DFT results

Crystal	Symmetry	Case	Functional	Result	experimental value
triclinic Ta₂Ti₅C₂N₆	#1	-	r2SCAN meta-GGA	average volume per atom 10.4 A^3/atom	-
HfZr2	C2/m	(401) surface	r2SCAN meta-GGA	surface energy σ 1.81 J m-2	-
Ta3Sb	Pm-3n	-	r2SCAN+rVV10	average volume per atom 18.1 A^3/atom	volume 18.24 Å³/atom (diffraction)
chalcopyrite LiGaTe2	I-42d	-	r2SCAN+rVV10	average volume per atom 29.5 A^3/atom	-
hexagonal Sn₃CuNb₅	#193	O in an interstitial position (Oᵢ)	r2SCAN meta-GGA	O–host binding energy for a single guest atom 1.69 eV; ΔV on adding one O atom 11.3 Å³; net cell magnetic moment change ΔM for one added O atom 0.00 μB	-
PuS	R-3m	-	r2SCAN meta-GGA	site magnetic moment (max.) 4.88 μB; magnetization 0.00 T; abs(P(E_F)) 0.0 %; energy of the lowest non-ferromagnetic order relative to the ferromagnetic state -137 meV per magnetic atom	-
cubic CdNi₃N	#221	(100) slab, spin polarisation off	DFT (PBE)	surface energy σ 1.20 J m-2	-
Sr3Pd2As2	Immm	(001) surface	r2SCAN meta-GGA	surface energy σ 0.45 J m-2	-